According to LDA, Cd2Hg2ZnSe5 (#160) has a volume of 27 Å3/atom. According to r²SCAN, Hf3N4 (#166) has a volume of 12 Å3/atom. As measured, Hf3N4 (I-43d) has a volume of 10.75 Å³/atom (diffraction). At the PET-MAD-S 1.6 (machine-learned potential) level, Ca2Cu4SeS3 (#8) shows a volume of 18 Å3/atom. According to r²SCAN, Zn2SnSe4 (#82) has a volume of 26 Å3/atom. At the r²SCAN level, GaAl3SbAs3 (#160) (-1.2% uniaxial strain parallel to [1-100]) shows a volume of 24 Å3/atom. According to HSE06, BaNiF6 (#166) has a volume of 14 Å3/atom. According to TM, BaPdCuGa (#160) (under biaxial strain of +1.5% in the (0001) plane) has a volume of 23 Å3/atom. At the PBEsol level, ReAl5 (#38) shows a volume of 15 Å3/atom.